Within DFT-PBEsol, SbGaN<sub>2</sub> [R3m] is found to have a density of 6.429 g/cm³, a mean distance to the nearest neighbour of 2.039 Å, a lattice constant a of 3.227 Å, a lattice constant c of 37.72 Å and a mean distance from the Sb site to its 4 nearest neighbours of 2.289 Å.

Within rVV10, Hg<sub>3</sub>GeS<sub>4</sub> [P1] is found to have a density of 6.717 g/cm³, a mean distance to the nearest neighbour of 2.387 Å, a lattice constant a of 5.445 Å, a lattice constant b of 6.464 Å, a lattice constant c of 6.574 Å and a mean distance from the S site to its first shell of neighbours of 2.265 Å.

Within DFT-HSE06, AuBa$_{2}$N [R$\bar{3}$m, rhombohedral] (remark: doubtful: two programs disagree under PBEsol) is found to have a density of 7.062 g/cm³.

the iron indium silicide Fe<sub>6</sub>InSi [P4/mmm] was studied in DFT-PBEsol, where its density equals 8.419 g/cm³, its mean distance to the nearest neighbour equals 2.443 Å, its lattice constant a equals 3.979 Å, its lattice constant c equals 5.954 Å and its mean distance from the In site to its 14 nearest neighbours equals 2.702 Å.

La3Y3Li3Mg2Al [Imm2] was studied in DFT-r2SCAN, where its density equals 3.817 g/cm³, its mean distance to the nearest neighbour equals 3.270 Å, its lattice constant a equals 5.415 Å, its lattice constant b equals 16.26 Å, its lattice constant c equals 7.707 Å and its mean distance from the Li site to its 14 nearest neighbours equals 3.546 Å.

Within HSE06+D3, As<sub>2</sub>SSe<sub>2</sub> [R-3m] is found to have a density of 5.157 g/cm³, a mean distance to the nearest neighbour of 2.602 Å, a lattice constant a of 3.689 Å, a lattice constant c of 27.85 Å and a mean distance from the As site to its 6 nearest neighbours of 2.631 Å.

Within DFT-r2SCAN, ordered In<sub>0.25</sub>Ga<sub>0.5</sub>Al<sub>0.25</sub>As [R3m] is found to have a density of 4.990 g/cm³, a mean distance to the nearest neighbour of 2.472 Å, a lattice constant a of 4.083 Å, a lattice constant c of 40.16 Å and a mean distance from the As site to its 4 nearest neighbours of 2.505 Å.

Within DFT-r2SCAN, ordered PbSi<sub>0.25</sub>Ge<sub>0.75</sub> [P3m1] is found to have a density of 7.118 g/cm³, a mean distance to the nearest neighbour of 2.654 Å, a lattice constant a of 4.446 Å, a lattice constant c of 14.65 Å and a mean distance from the Pb site to its 4 nearest neighbours of 2.766 Å.

InB<sub>3</sub>N<sub>2</sub>Sb<sub>2</sub> [P-4m2] was studied in DFT-r2SCAN, where its density equals 6.111 g/cm³, its mean distance to the nearest neighbour equals 2.030 Å, its lattice constant a equals 3.422 Å, its lattice constant c equals 9.718 Å and its mean distance from the N site to its 2 nearest neighbours equals 1.877 Å.

Within DFT-r2SCAN, Cd4Zn2Al [I4/mmm] is found to have a density of 7.102 g/cm³, a mean distance to the nearest neighbour of 2.855 Å, a lattice constant a of 6.325 Å, a lattice constant c of 7.099 Å and a mean distance from the Cd site to its 6 nearest neighbours of 2.855 Å.

Within DFT-r2SCAN, Bi<sub>3</sub>YO<sub>2</sub>S<sub>4</sub> [Cm] is found to have a density of 6.860 g/cm³, a mean distance to the nearest neighbour of 2.457 Å, a lattice constant a of 12.92 Å, a lattice constant b of 5.659 Å, a lattice constant c of 6.829 Å and a β of the conventional cell of 121.8 °.

the zinc indium tin antimonide ZnIn<sub>2</sub>SnSb<sub>4</sub> [I-42m] was studied in DFT-r2SCAN, where its density equals 5.603 g/cm³, its mean distance to the nearest neighbour equals 2.725 Å, its lattice constant a equals 6.431 Å, its lattice constant c equals 12.91 Å and its mean distance from the Sb site to its 4 nearest neighbours equals 2.790 Å.

Cu<sub>2</sub>SiSeTe<sub>2</sub> [Cmc2<sub>1</sub>] was studied in DFT-r2SCAN, where its density equals 5.608 g/cm³, its mean distance to the nearest neighbour equals 2.431 Å, its lattice constant a equals 12.33 Å, its lattice constant b equals 7.023 Å, its lattice constant c equals 6.695 Å and its mean distance from the Si site to its 4 nearest neighbours equals 2.459 Å.

Within DFT-r2SCAN, ordered LaPtSb<sub>0.75</sub>As<sub>0.25</sub> [Imm2] is found to have a density of 9.905 g/cm³, a mean distance to the nearest neighbour of 2.808 Å, a lattice constant a of 4.522 Å, a lattice constant b of 16.70 Å, a lattice constant c of 7.887 Å and a mean distance from As to its 3 nearest neighbours of 2.550 Å.

SbNO [Cc] was studied in DFT-HSE06, where its density equals 4.033 g/cm³, its mean distance to the nearest neighbour equals 1.917 Å, its lattice constant a equals 8.028 Å, its lattice constant b equals 7.858 Å, its lattice constant c equals 5.429 Å and its β of the conventional cell equals 133.1 °.

Rh3Ir [Pm-3m] was studied in DFT-r2SCAN, where its density equals 15.04 g/cm³, its mean distance to the nearest neighbour equals 2.694 Å, its lattice constant a equals 3.810 Å and its mean distance from the Ir site to its 12 nearest neighbours equals 2.694 Å.

BeHgSi2P4 [I-4] was studied in DFT-r2SCAN, where its density equals 4.295 g/cm³, its mean distance to the nearest neighbour equals 2.265 Å, its lattice constant a equals 5.361 Å, its lattice constant c equals 10.48 Å and its mean distance from the Hg site to its 4 nearest neighbours equals 2.495 Å.

Within DFT-r2SCAN, intermetallic Zr<sub>2</sub>AgZn [P4/mmm] is found to have a density of 7.742 g/cm³, a mean distance to the nearest neighbour of 2.919 Å, a lattice constant a of 3.112 Å, a lattice constant c of 7.878 Å and a mean distance from the Ag site to its 12 nearest neighbours of 3.054 Å.

Measurements on PbAs2S4 (sartorite, P21/c) find a density of 5.1 g/cm³ (single crystal). PbAs<sub>2</sub>S<sub>4</sub> [R-3m] was studied in r2SCAN+rVV10, where its density equals 5.285 g/cm³, its mean distance to the nearest neighbour equals 2.623 Å, its lattice constant a equals 3.744 Å, its lattice constant c equals 37.69 Å and its mean distance from the As site to its 6 nearest neighbours equals 2.611 Å.

Within DFT-r2SCAN, the scandium lead hafnium oxide Sc<sub>2</sub>PbHfO<sub>6</sub> [R3] is found to have a density of 7.290 g/cm³, a mean distance to the nearest neighbour of 2.099 Å, a lattice constant a of 5.549 Å, a lattice constant c of 14.65 Å and a mean distance from the Hf site to its 6 nearest neighbours of 2.107 Å.

PbSiC [Imm2] was studied in DFT-r2SCAN, where its density equals 7.258 g/cm³, its mean distance to the nearest neighbour equals 2.183 Å, its lattice constant b equals 3.899 Å and its mean distance from the Pb site to its first shell of neighbours equals 2.319 Å.

Within DFT-PBEsol, ZnLiNaGeSe<sub>4</sub> [Pc] is found to have a density of 3.984 g/cm³, a mean distance to the nearest neighbour of 2.445 Å, a lattice constant a of 6.670 Å, a lattice constant b of 7.019 Å, a lattice constant c of 10.88 Å and a β of the conventional cell of 127.6 °.

Within DFT-r2SCAN, intermetallic Fe<sub>4</sub>PdPt<sub>3</sub> [I4/mmm] is found to have a density of 13.71 g/cm³, a mean distance to the nearest neighbour of 2.679 Å, a lattice constant a of 5.465 Å, a lattice constant c of 7.423 Å and a mean distance from the Fe site to its 12 nearest neighbours of 2.697 Å.

Experiment gives CeOBr (P4/nmm) a = 4.138, c = 7.487 Å. Within DFT-PBEsol, matlockite-type CeOBr is found to have a density of 6.455 g/cm³, a mean distance to the nearest neighbour of 2.618 Å, a lattice constant a of 3.978 Å, a lattice constant c of 7.673 Å and a mean distance from the Ce site to its 4 nearest neighbours of 2.329 Å.

In the lab, RbCuO (I4/mmm) shows a = 9.541, c = 5.812 Å (diffraction). the rubidium copper oxide RbCuO [I4/mmm] was studied in DFT-r2SCAN, where its density equals 4.192 g/cm³, its mean distance to the nearest neighbour equals 2.162 Å, its lattice constant a equals 9.477 Å, its lattice constant c equals 5.822 Å and its mean distance from the Rb site to its 4 nearest neighbours equals 2.889 Å.

Zn<sub>6</sub>S<sub>3</sub>Te<sub>2</sub>Se [C2] was studied in DFT-r2SCAN, where its density equals 4.970 g/cm³, its mean distance to the nearest neighbour equals 2.417 Å, its lattice constant a equals 12.68 Å, its lattice constant b equals 5.683 Å, its lattice constant c equals 8.033 Å and its β of the conventional cell equals 108.2 °.

ordered WSi<sub>0.5</sub>Ge<sub>1.5</sub> [C2] was studied in DFT-r2SCAN, where its density equals 11.58 g/cm³, its mean distance to the nearest neighbour equals 2.639 Å, its lattice constant a equals 4.719 Å, its lattice constant b equals 8.224 Å, its lattice constant c equals 5.111 Å and its β of the conventional cell equals 117.5 °.

SrCoRuGe2 [I-4m2] was studied in DFT-r2SCAN, where its density equals 7.089 g/cm³, its mean distance to the nearest neighbour equals 2.564 Å, its lattice constant a equals 4.151 Å, its lattice constant c equals 10.68 Å and its mean distance from the Co site to its 4 nearest neighbours equals 2.381 Å.

Within DFT-r2SCAN, TaCr7 [I4/mmm] is found to have a density of 9.277 g/cm³, a mean distance to the nearest neighbour of 2.492 Å, a lattice constant a of 4.092 Å, a lattice constant c of 11.65 Å and a mean distance from the Ta site to its 8 nearest neighbours of 2.549 Å.

Within DFT-PBEsol, the titanium tantalum silicide TiTaSi<sub>2</sub> [Immm] is found to have a density of 7.984 g/cm³, a mean distance to the nearest neighbour of 2.561 Å, a lattice constant a of 3.534 Å, a lattice constant b of 4.481 Å, a lattice constant c of 7.486 Å and a mean distance from the Ta site to its 12 nearest neighbours of 2.783 Å.

Experiment gives Li3AlP2 (orthorhombic) a density of 1.866 g/cm³ (calculated from X-ray cell). Li3AlP2 [Ibam] was studied in DFT-r2SCAN, where its density equals 1.856 g/cm³, its mean distance to the nearest neighbour equals 2.450 Å, its lattice constant a equals 5.498 Å, its lattice constant b equals 12.47 Å, its lattice constant c equals 5.727 Å and its mean distance from the Li site to its first shell of neighbours equals 2.748 Å.

Within DFT-r2SCAN, intermetallic TiCu<sub>2</sub>Pd [P4/mmm] is found to have a density of 8.517 g/cm³, a mean distance to the nearest neighbour of 2.648 Å, a mean distance from Pd to its 12 nearest neighbours of 2.688 Å and a mean distance from Cu to its 12 nearest neighbours of 2.688 Å.